First-principles data

| compound | symmetry | system | lab value | functional | cell volume per atom [Å3/atom] |
|---|---|---|---|---|---|
| silver tin phosphide Ag2SnP2 | P-3m1 | - | - | r2SCAN | 19.6 |
| hafnium zirconium niobium nitride HfZrNb4N2 | P4mm | periodic 1/1 multilayer | - | HSE06 | 15.1 |
| silver scandium aluminum oxide Ag2ScAlO4 | P2/m | periodic 3/3 multilayer | - | MACE-MPA-0 (machine-learned potential) | 12.8 |
| Ga2AlBP3Sb | P3m1 | periodic 2/2 multilayer | - | MACE-MPA-0 (machine-learned potential) | 20.2 |
| ordered Ti0.75Hf0.25 | P63/mmc | - | - | PET-OMAD-S (machine-learned potential) | 18.0 |
| Lu-Nb-V-Co compound Lu2NbVCo8 | P-4m2 | periodic 1/1 multilayer | - | MACE-MPA-0 (machine-learned potential) | 13.7 |
| ordered Mg2.5Cd2.5Y | Pmma | periodic 2/2 multilayer | - | r2SCAN | 23.2 |
| ZrSe2 (zirconium(IV) selenide) | R3m | - | - | optB88-vdW | 25.9 |
| GeS2 (germanium disulphide) | I-42d | - | volume 22.88 Å³/atom (diffraction) | MACE-MPA-0 (machine-learned potential) | 25.3 |
| AgAlCl3I | P1 | - | - | PBEsol | 31.0 |
| HfZr2Rh3 | Immm | - | - | PET-MAD-S 1.6 (machine-learned potential) | 18.0 |
| Hf-Ta-Nb-Cr compound Hf2TaNbCr8 | P-4m2 | periodic 1/1 multilayer | - | HSE06 | 13.9 |
| BaCuSb | P63/mmc | - | - | revPBE0 | 30.0 |
| BaSrGaNbO6 | R-3m | periodic 2/2 multilayer | - | N12 | 12.5 |
| Ca2Ni3CuSiGe | P3m1 | periodic 2/2 multilayer | - | PBEsol | 17.0 |
| hafnium ruthenium silicide HfRuSi | P-6m2 | - | - | r2SCAN+SOC | 15.9 |